First-principles data

BHf4P3 (Pm-3m) by AM05 => Poisson's ratio (Hill average) 0.256, longitudinal speed of sound in a polycrystal 5.380 km/s, transverse speed of sound in a polycrystal 3.082 km/s, elastic Debye temperature 400.6 K
Cs2H6Si (Fm-3m) by HSE06 => Poisson's ratio (Hill average) 0.276, longitudinal speed of sound in a polycrystal 2.938 km/s, transverse speed of sound in a polycrystal 1.635 km/s, elastic Debye temperature 209.7 K
niobium iridium silicide (NbIrSi) (F-43m), on the lattice of NbIrGe by PBEsol => Poisson's ratio (Hill average) 0.309, longitudinal speed of sound in a polycrystal 5.515 km/s, transverse speed of sound in a polycrystal 2.902 km/s, elastic Debye temperature 371.4 K
Mn3PbGe2 (P6/mmm) by PBEsol => Poisson's ratio (Hill average) 0.246, longitudinal speed of sound in a polycrystal 5.203 km/s, transverse speed of sound in a polycrystal 3.018 km/s, elastic Debye temperature 397.6 K
ScAuLiAl intermetallic (F-43m) by BEEF-vdW => Poisson's ratio (Hill average) 0.246, longitudinal speed of sound in a polycrystal 4.826 km/s, transverse speed of sound in a polycrystal 2.799 km/s, elastic Debye temperature 361.0 K
Sr4In6O12S (I-43m) by PBEsol => Poisson's ratio (Hill average) 0.410, longitudinal speed of sound in a polycrystal 4.488 km/s, transverse speed of sound in a polycrystal 1.754 km/s, elastic Debye temperature 210.8 K
B1 HNa by PBEsol => Poisson's ratio (Hill average) 0.170, longitudinal speed of sound in a polycrystal 5.955 km/s, transverse speed of sound in a polycrystal 3.756 km/s, elastic Debye temperature 513.6 K
Zr6CuSn intermetallic (Pm-3) by PBEsol => Poisson's ratio (Hill average) 0.279, longitudinal speed of sound in a polycrystal 5.041 km/s, transverse speed of sound in a polycrystal 2.792 km/s, elastic Debye temperature 338.6 K
CoPt7 intermetallic (Fm-3m) by HSE06 (remark: doubtful) => Poisson's ratio (Hill average) 0.327, longitudinal speed of sound in a polycrystal 4.430 km/s, transverse speed of sound in a polycrystal 2.248 km/s, elastic Debye temperature 304.6 K
magnesium lanthanum oxide (MgLa3O) (Pm-3m) by PBEsol => Poisson's ratio (Hill average) 0.264, longitudinal speed of sound in a polycrystal 4.255 km/s, transverse speed of sound in a polycrystal 2.410 km/s, elastic Debye temperature 270.4 K
FeCo2Ga intermetallic (P4/mmm) by PBEsol => Poisson's ratio (Hill average) 0.319, longitudinal speed of sound in a polycrystal 6.009 km/s, transverse speed of sound in a polycrystal 3.098 km/s, elastic Debye temperature 461.2 K
GaSb (Pa-3) by optPBE-vdW => Poisson's ratio (Hill average) 0.244, Vickers hardness (empirical estimate) 3.866 GPa, longitudinal speed of sound in a polycrystal 3.647 km/s, transverse speed of sound in a polycrystal 2.123 km/s, elastic Debye temperature 230.9 K; vs experimental value: GaSb (F-43m): Poisson's ratio 0.248 (isotropic average of measured elastic constants), longitudinal speed of sound 4.3 km/s, transverse speed of sound 2.52 km/s; GaSb (cubic, F-43m): Debye temperature 269 K (300 K); GaSb (zinc blende, F-43m): microindentation hardness 469 kgf/mm² (20 g load, PMT-3 microhardness tester)
CrAu3 intermetallic (Pm-3m) by PBEsol => Poisson's ratio (Hill average) 0.422, longitudinal speed of sound in a polycrystal 3.445 km/s, transverse speed of sound in a polycrystal 1.263 km/s, elastic Debye temperature 167.7 K
lead niobium iridium oxide (Pb2NbIrO6) (Fm-3m) by PBEsol => Poisson's ratio (Hill average) 0.410, longitudinal speed of sound in a polycrystal 4.955 km/s, transverse speed of sound in a polycrystal 1.934 km/s, elastic Debye temperature 279.9 K
A15 Cr3Ru by HSEsol => Poisson's ratio (Hill average) 0.341, longitudinal speed of sound in a polycrystal 7.140 km/s, transverse speed of sound in a polycrystal 3.507 km/s, elastic Debye temperature 517.8 K
pyrite-type IrSe2 by LDA => Poisson's ratio (Hill average) 0.305, longitudinal speed of sound in a polycrystal 4.886 km/s, transverse speed of sound in a polycrystal 2.588 km/s, elastic Debye temperature 326.5 K
niobium copper telluride (Nb4CuTe8) (F-43m) by r2SCAN => Poisson's ratio (Hill average) 0.325, longitudinal speed of sound in a polycrystal 3.684 km/s, transverse speed of sound in a polycrystal 1.874 km/s, elastic Debye temperature 209.4 K
Ti5Ir3 (Im-3m) by PBEsol => Poisson's ratio (Hill average) 0.366, longitudinal speed of sound in a polycrystal 5.084 km/s, transverse speed of sound in a polycrystal 2.340 km/s, elastic Debye temperature 320.5 K
magnesium rhodium sulfide (MgRh2S4) (Fd-3m) by PBEsol => Poisson's ratio (Hill average) 0.358, longitudinal speed of sound in a polycrystal 5.734 km/s, transverse speed of sound in a polycrystal 2.695 km/s, elastic Debye temperature 343.9 K, hole mass (harmonic mean over directions) 1.349 m_e
Ne (Fm-3m) by r2SCAN+D3(BJ) => Poisson's ratio (Hill average) 0.271
strontium palladium chloride (SrPdCl6) (R-3) by HSE06 (remark: doubtful: two programs disagree under PBEsol) => Poisson's ratio (Hill average) 0.300, longitudinal speed of sound in a polycrystal 3.233 km/s
Fe2Co intermetallic (I4/mmm) by r2SCAN => Poisson's ratio (Hill average) 0.274, longitudinal speed of sound in a polycrystal 6.383 km/s, transverse speed of sound in a polycrystal 3.563 km/s, elastic Debye temperature 522.9 K
chromium nitride (Cr4N) (Pm-3m) by PBEsol => Poisson's ratio (Hill average) 0.325, longitudinal speed of sound in a polycrystal 8.006 km/s, transverse speed of sound in a polycrystal 4.077 km/s, elastic Debye temperature 623.3 K
chromium phosphide (Cr2P) (Fm-3m) by PBEsol => Poisson's ratio (Hill average) 0.379, longitudinal speed of sound in a polycrystal 6.236 km/s, transverse speed of sound in a polycrystal 2.756 km/s, elastic Debye temperature 393.8 K
HfIr7 intermetallic (Fm-3m) by r2SCAN => Poisson's ratio (Hill average) 0.255, longitudinal speed of sound in a polycrystal 5.309 km/s, transverse speed of sound in a polycrystal 3.043 km/s, elastic Debye temperature 410.1 K
lithium niobium ruthenium silicide (LiNbRuSi) (F-43m) by SG4 => Poisson's ratio (Hill average) 0.286, longitudinal speed of sound in a polycrystal 6.763 km/s, transverse speed of sound in a polycrystal 3.702 km/s, elastic Debye temperature 517.7 K
zinc titanium bromide (ZnTiBr6) (Fm-3m) by PBEsol => Poisson's ratio (Hill average) 0.323, longitudinal speed of sound in a polycrystal 3.893 km/s, transverse speed of sound in a polycrystal 1.992 km/s, elastic Debye temperature 208.1 K
magnesium molybdenum sulfide (MgMo5S8) (F-43m), on the lattice of MgMo5Se8 by r2SCAN => Poisson's ratio (Hill average) 0.233, longitudinal speed of sound in a polycrystal 4.981 km/s, transverse speed of sound in a polycrystal 2.938 km/s, elastic Debye temperature 348.1 K
VNbFe4 intermetallic (F-43m) by r2SCAN => Poisson's ratio (Hill average) 0.250, longitudinal speed of sound in a polycrystal 6.240 km/s, transverse speed of sound in a polycrystal 3.605 km/s, elastic Debye temperature 505.4 K
calcium platinum silicide (CaPt3Si2) (P6/mmm) by PBEsol => Poisson's ratio (Hill average) 0.333, longitudinal speed of sound in a polycrystal 4.717 km/s, transverse speed of sound in a polycrystal 2.361 km/s, elastic Debye temperature 308.3 K
cubic pyrochlore Ca2O7Ta2 by vdW-DF2 => Poisson's ratio (Hill average) 0.230, longitudinal speed of sound in a polycrystal 6.676 km/s, transverse speed of sound in a polycrystal 3.954 km/s, elastic Debye temperature 544.4 K
GeS (P2_1/m) by rev-vdW-DF2 (remark: doubtful: two programs disagree under rev-vdW-DF2) => Poisson's ratio (Hill average) 0.002